Calculated properties

We ran PBEsol on tetragonal beryllium lead tin arsenide (BePbSn₂As₄) [I-4] and found that its calculated energy gap is 0.00 eV.
We ran LDA on tetragonal Mg-Au-Al compound Mg₃Au₄Al [I4/mmm] and found that its cell volume per atom is 16.4 A^3/atom.
When tetragonal O₅Pr₂S₂Zr₂ [I4/mmm] (at p = 7.5 GPa) is calculated with PBEsol+SOC, the total magnetic moment per atom is 0.36 μ_B/atom.
When tetragonal Nb-Ir-Al compound NbIr₂Al₅ [I4/mmm] (lattice parameters set to NbNi₂Al₅ values) is calculated with SCAN+rVV10, the calculated energy gap is 0.00 eV.
We ran HSE06+D3(BJ) on monoclinic C₂₆H₂₀N₂O₄S₄ [C2/c] and found that its calculated direct gap E_g,dir is 1.828 eV.
We ran TASK on cubic GeP₂ [Pa-3] and found that its power reflection coefficient at 589 nm is 44.04 %, its n at 589 nm is 3.997, its extinction coefficient at 589 nm is 1.898, its n at 193 nm is 1.659 and its extinction coefficient at 193 nm is 3.120.
When CO2 [Pbcn] is calculated with HSE06+D3, the energy relative to the Pa-3 phase is 11.65 meV atom⁻¹.
We ran PBEsol on orthorhombic silver indium antimonide (Ag₄In₃Sb) [Cmmm] and found that its E_f is 0.12 eV/atom.
When CaRu2BGe2 [P4/mmm] is calculated with PBEsol, the cell volume per atom is 15.5 A^3/atom.
When C26H10N4S4 [P-1] is calculated with r²SCAN+rVV10, the cell volume per atom is 11.5 A^3/atom. Experimentally, it has a volume of 12.22 Å³/atom (298 K, diffraction).
When monoclinic C₁₀H₆B₂F₄N₄ [C2/m] (at p = 2 GPa) is calculated with r²SCAN+D3(BJ), the longest H bond length in the first coordination shell is 1.076 angstrom and the relative change in volume ΔV/V_0 is -9.433 %.
When In6Se3S2 [R-3m] is calculated with BEEF-vdW (remark: doubtful: it includes the strain energy of another functional's geometry), the E_f is -0.43 eV/atom.
We ran r2SCAN on MgFe2Pd9 [I4/mmm] (I4/mmm order with 67% unlike pairs) and found that its cell volume per atom is 14.6 A^3/atom.
When corundum-type In₂O₃ (-4.5% [1-100] uniaxial strain, lateral dimensions fixed) is calculated with EV93, the effective mass of electrons is 0.21 m0. In the lab, unstrained In2O3 (Ia-3) shows an electron mass of 0.3 m_e (density-of-states).
We ran GLLB-SC on trigonal MgSe₂Te₄Zn₅ [P3m1] (ε_biax = +2.4% in the (0001) plane) and found that its effective mass of electrons is 0.14 m0.
We ran DD-RSH-CAM on triclinic C₆H₂B₂Cl₂O₄ [P-1] (at p = 1 GPa) and found that its calculated direct gap E_g,dir is 6.201 eV.
We ran HSE06 on monoclinic Au-Ag compound Au₈Ag₃ [C2/m] (ε_biax = -3% in the (001) plane) and found that its density of states N(E) averaged over approximately E_F ± 0.4 eV is 0.222 states/eV per atom.
When Ni2Cu2Al3 [I4mm] is calculated with PET-OMat-S (machine-learned potential), the cell volume per atom is 12.4 A^3/atom.
We ran HSE12 on cubic Au-Rh compound AuRh₇ [Fm-3m] and found that its isotropic Poisson ratio (VRH) is 0.306, its v_L (polycrystal) is 5.607 km s⁻¹, its transverse sound velocity v_t of the polycrystalline aggregate is 2.965 km s⁻¹ and its elastic Debye temperature θ_D is 410.2 K.
We ran r2SCAN on monoclinic potassium selenide (K₂Se₅) [C2/m] and found that its ρ_calc is 3.844 g/cm3, its average nearest-neighbour interatomic distance is 2.690 angstrom, its a is 10.53 angstrom, its lattice parameter b is 8.328 angstrom, its lattice parameter c is 5.166 angstrom and its cell angle beta (conventional cell) is 115.6 degrees.
We ran PBEsol on tetragonal strontium platinum silicide (Sr₂Pt₄Si₃) [I-4m2] (ε_biax = -3% in the (100) plane) and found that its n at 193 nm is 1.551 and its extinction coefficient at 193 nm is 1.575.
We ran PBEsol+SOC on hexagonal rubidium potassium lithium phosphide (RbKLiP) [P6₃mc] and found that its calculated direct gap E_g,dir is 0.171 eV.
We ran OFR2 on orthorhombic Ti-Fe-Al compound Ti₆Fe₅Al [Immm] (at p = 8 GPa) and found that its density of states N(E) averaged over approximately E_F ± 0.4 eV is 0.788 states/eV per atom.
We ran HSE06 on Hg3ZnTe4 [Fmm2] and found that its calculated energy gap is 0.41 eV.